Compound & Space group & System & Functional & Remark & Result & lab value \\
\hline
trigonal Na3TaNb2O9 & P-3m1, No. 164 & - & GLLB-SC & - & theoretical minimum vertical band gap 4.161 eV & - \\
Sn3Si3C4Ge2 & P3m1 & - & DFT (LDA) & doubtful: it includes the strain energy of another functional's geometry & formation energy per atom 0.45 eV atom⁻¹ & - \\
cubic Hf4Co7Ge6 & Im-3m, No. 229 & - & DFT-PBEsol & - & D_calc 11.11 g/cc; avg. NN distance r_NN 2.486 Å; lattice parameter a 7.759 Å; avg. NN distance at the Hf site (12 neighbors) 2.768 Å & - \\
Ti5Al2C3 MAX phase & - & - & PET-OMAD-S (machine-learned potential) & - & volume 12.9 Å³/atom & - \\
Mo3S5Te & - & 2D sheet, +1% biaxial strain in its plane & DFT-PBE & - & direction-averaged hole mass m_h (harmonic mean) 3.196 m0; energy relative to the unstrained structure 2.399 meV per atom; average in-plane stress (tensile positive) 1.424 N/m & - \\
orthorhombic Ag3PS4 & Pmn21, No. 31 & +1.2% biaxial strain in the (001) plane & DFT-PBEsol & - & direction-averaged hole mass m_h (harmonic mean) 0.826 m0; energy relative to the unstrained structure 1.404 meV per atom; average in-plane normal stress (+ tensile, − compressive) 0.983 GPa & - \\
monoclinic Y6ScAlN8 & C2/m, No. 12 & -2% uniaxial strain along [001] & DFT-PBEsol & - & energy relative to the unstrained structure 4.598 meV per atom; uniaxial normal stress (compression negative) -5.547 GPa & - \\
tetragonal ordered W0.5Mo0.5O3 & P4/mmm, No. 123 & P4/mmm order with 33% unlike pairs & DFT-PBE & - & density of states within about 0.4 eV of the Fermi energy 0.131 states/eV per atom; relative energy E_rel (reference: Fm-3m ordering) -1.161 meV per atom & - \\
anatase-type SnO2 & - & -1% uniaxial strain along [110] & DFT-PBEsol & - & volume 13.8 Å³/atom & unstrained SnO2 (P42/mnm): volume 11.92 Å³/atom (diffraction) \\
orthorhombic Ta2O5 & Pbam, No. 55 & +1.2% shear strain between [100] and [010] & HSE06@PBE & - & theoretical minimum vertical band gap 4.824 eV & unstrained Ta2O5 (Amm2): band gap 4.0 eV (powder, diffuse reflectance) \\
monoclinic CrFeAlSb & P21, No. 4 & - & DFT-r2SCAN & - & theoretical energy band gap 0.00 eV & - \\
tetragonal Y2BiO2 & I4/mmm, No. 139 & -0.75% biaxial strain in the (001) plane & DFT (LDA) & without LO-TO splitting & top zone-centre optical mode 570 cm⁻¹ & - \\
orthorhombic LiGaSiO4 & I212121, No. 24 & at 3 GPa & DFT (LDA) & doubtful & direction-averaged hole mass m_h (harmonic mean) 4.275 m0 & - \\
trigonal KBa2Ta3O9 & P-3m1, No. 164 & - & MACE-MPA-0 (machine-learned potential) & - & volume 13.8 Å³/atom & - \\
CdZnTe2 & P3m1 & -1.5% uniaxial strain along [11-20] & DFT-PBEsol & - & mean transverse normal strain 0.451 % & - \\
trigonal CdMn2Te3 & P3m1, No. 156 & -2% uniaxial strain along [0001] & DFT-PBEsol & - & magnetic moment 0.00 Bohr magnetons per atom & - \\
monoclinic HfZrNb2O8 & C2/m, No. 12 & - & DFT-PBE & - & avg. NN distance at the Nb site (6 neighbors) 2.072 Å & - \\
cubic PbTiO3 & Pm-3m, No. 221 & at 10 GPa & DFT-PBEsol & - & theoretical minimum vertical band gap 1.526 eV & - \\
rhombohedral MgZnSSe & R3m, No. 160 & - & DFT-PBE & - & volume 23.8 Å³/atom & - \\
monoclinic Al8Te3Se3S2 & Pm, No. 6 & - & PBE+D3(BJ) & - & direction-averaged hole mass m_h (harmonic mean) 0.332 m0 & - \\
monoclinic ordered CdS0.75Se0.25 & C2/m, No. 12 & - & DFT-PBE & - & formation energy per atom -0.49 eV atom⁻¹ & - \\
tetragonal Ba2TiSnO6 & P4/mmm, No. 123 & - & MACE-MPA-0 (machine-learned potential) & - & lowest zone-center optical phonon frequency (negative if imaginary) -261.1 cm⁻¹ & - \\
WMo7N8 & P-6m2 & +1% uniaxial strain along [0001] & DFT-PBEsol & - & density of states within about 0.4 eV of the Fermi energy 0.399 states/eV per atom; energy relative to the unstrained structure 2.185 meV per atom; uniaxial normal stress (compression negative) 7.041 GPa & - \\
monoclinic ordered Mg0.125Zn0.875O & Pm, No. 6 & +1.6% biaxial strain in the (010) plane & DFT-PBE & - & longest O bond length in the first coordination shell 2.029 Å; ε_zz (z normal to the (010) plane) -1.584 % & - \\
MnBi2Te4 & - & 2D sheet & DFT-PBE & - & conduction band minimum below the vacuum level 4.05 eV & - \\
W3Re & Immm & +1.6% uniaxial strain along [010] & DFT-PBEsol & - & volume 15.5 Å³/atom & - \\
tetragonal Cu2CdWO4 & I4mm, No. 107 & at 4 GPa & DFT-PBEsol & - & lattice parameter a 5.530 Å; lattice constant c 7.582 Å; D_calc 6.981 g/cc; avg. NN distance r_NN 1.983 Å; shortest W–X distance (X in the first shell) 1.884 Å; longest W bond length in the first coordination shell 1.884 Å & - \\
tetragonal TiMoRh3Co3 & P-4m2, No. 115 & - & revTPSS & - & density of states within about 0.2 eV of the Fermi energy 0.686 states/eV per atom & - \\
ordered Hf0.5Zr0.5Se3 & - & 2D sheet, +3% biaxial strain in its plane & DFT-r2SCAN & - & theoretical minimum vertical band gap 1.196 eV & - \\
orthorhombic YNbO4 & Pmc21, No. 26 & - & RPBE & doubtful: it includes the strain energy of another functional's geometry & formation energy per atom -2.85 eV atom⁻¹ & - \\
hexagonal KCdCO3F & P-6m2, No. 187 & - & DFT-PBE & - & lowest zone-center optical phonon frequency (negative if imaginary) -233.3 cm⁻¹; average high-frequency dielectric constant 2.778; mean long-wavelength refractive index 1.667 & - \\
tetragonal Ca2HfSnO6 & P4/mmm, No. 123 & - & DFT-PBEsol & - & D_calc 5.948 g/cc; avg. NN distance r_NN 2.181 Å; lattice parameter a 4.053 Å; lattice constant c 8.046 Å; avg. NN distance at the Ca site (12 neighbors) 2.859 Å & - \\